Within HSE06, Nb substituting for Sn in Ba3MnSn2O9 (P-3m1) (1 in 4) (remark: doubtful: it includes the strain energy of another functional's geometry) is found to have a substitution energy of -4.9 eV. Within optB88-vdW, ordered In0.125Ga0.625Al0.25P (Pm) is found to have a calculated widest gap near the Fermi level of 1.373 eV and a calculated gap between filled and empty levels of 1.373 eV. Within r2SCAN, the (100) surface of Y4ScAs5 (I4/m) (9.0 Å film) is found to have an electron affinity of 3.9 eV. Cd2 S1 Se1 Te1 Zn1 (Cm) was studied in r2SCAN (remark: doubtful: the gap is so narrow that the bands may be inverted), where its mean electron effective mass equals 0.09 electron masses. Within MS1, C1 N3 Nb2 Ta6 (P2/m) is found to have a density of states within about 0.4 eV of the Fermi level of 0.392 states/eV per atom. The point defect Ga_In in As1 Bi1 In2 (I-42d) (1 out of 16) was studied in PBEsol, where its calculated gap between filled and empty levels equals 0.029 eV. Within PBEsol, RbScGeBr6 (P312) is found to have a calculated band gap of 2.7 eV. Sr substituting for W in W2B (I4/mcm) (1 in 16) was studied in HSEsol, where its density of states within about 0.4 eV of the Fermi level equals 0.386 states/eV per atom. Within HSE06, the point defect Mn_Co in Co1 Pt7 (Fm-3m) (1 out of 4) (remark: doubtful: it includes the strain energy of another functional's geometry) is found to have a substitution energy of -0.7 eV. Measurements on RuAl (Pm-3m) find a volume of 13.39 Å³/atom (diffraction). Within PET-OMat-S (machine-learned potential), B2 RuAl (Pm-3m) is found to have a volume of 14 Å³ per atom. A two-dimensional crystal of Hf1 S3 Te3 Zr2 (P1) (1 ML) was studied in HSE06+D3(BJ), where its calculated smallest direct gap equals 0.580 eV. Within MACE-MPA-0 (machine-learned potential), the point defect Cu_Pt in Pt2 Yb1 (Fd-3m) (1 out of 16) is found to have a substitution energy of 0.5 eV. Within PBEsol, Al5 Ta1 Ti4(110) (P4/mmm) (thickness t = 7.9 Å) is found to have a work function of 4.1 eV. Within PBEsol, the point defect Nb_Hf (13-fold site) in Hf4 Rh1 Zn1 (P4/mmm) (1 out of 16) is found to have a substitution energy of 0.6 eV. Within PBEsol, the point defect V_As^{0} (next to 2 Al and 2 Ga) in Al5 As2 Ga1 P4 (Cm) (36-site supercell, all Δμ = 0 relative to the elemental phases) (remark: doubtful) is found to have a formation energy of 3.3 eV. Al1 Ni2 Ti1 (Fm-3m) was studied in r2SCAN, where its formation energy equals -0.6 eV per atom.